We ran rSCAN on C$_2$GaNb$_4$P (P$\bar{6}$m2) (P = 1.5 GPa) and found that its D(E) averaged from about 0.2 eV below to about 0.2 eV above E$_F$ is 0.357 states/eV per atom.
We ran HSEsol on TiAu4 (I4/m) (-2% biaxial strain in the (001) plane) (remark: doubtful: the average over energy may be far from the value at the Fermi level itself, and can even change the other way) and found that its D(E) averaged from about 0.2 eV below to about 0.2 eV above E$_F$ is 0.358 states/eV per atom.
When C$_{10}$H$_2$CuF$_{12}$O$_4$ (P$\bar{1}$) (P = 2 GPa) is calculated with optB86b-vdW+U+SOC, the calculated electronic band gap is 2.10 eV.
When AsCaRh (P2$_1$3) (P = 2 GPa) is calculated with DFT-LDA, the D(E) averaged from about 0.4 eV below to about 0.4 eV above E$_F$ is 0.336 states/eV per atom.
We ran PET-OMAD-S+D3(BJ) (machine-learned potential) on K2NiF4-type Ca$_2$GeO$_4$ (ε_[110] = +1%, uniaxial) and found that its average volume per atom is 11.4 Å3/atom. When unstrained Ca2GeO4 (Pnma) is measured, the volume is 14.46 Å³/atom (295 K, diffraction).
We ran mBEEF on Ba$_2$NiO$_6$Pt (Fm$\bar{3}$m) and found that its D(E) averaged from about 0.2 eV below to about 0.2 eV above E$_F$ is 0.435 states/eV per atom, its spin polarization near the Fermi level is -96.94 % and its largest atomic spin magnetic moment is 1.718 Bohr magnetons.
We ran PET-OMAD-S (machine-learned potential) on In$_4$IrPt$_3$Sr$_2$ (P$\bar{4}$m2) (P = 1.5 GPa) and found that its average volume per atom is 22.1 Å3/atom.
We ran HSE06 hybrid DFT on CoHf$_3$Sb$_2$Ti$_3$ (P$\bar{6}$2m) (remark: without LO-TO splitting) and found that its top zone-centre optical mode is 243 1/cm.